Calculated properties

2H-WSe2, uniaxial strain ε = -3.6% along [0001]
functional: DFT (LDA)
remark: without LO-TO splitting
highest zone-center phonon frequency: 313 cm⁻¹
observed: unstrained WSe2 (P63/mmc): highest zone-centre phonon = 310 cm⁻¹ (resonant Raman scattering)

tetragonal KRbSb2O6 (P4/mmm)
functional: MACE-MPA-0 (machine-learned potential)
lowest optical phonon at the zone centre (negative if imaginary): 121.7 cm⁻¹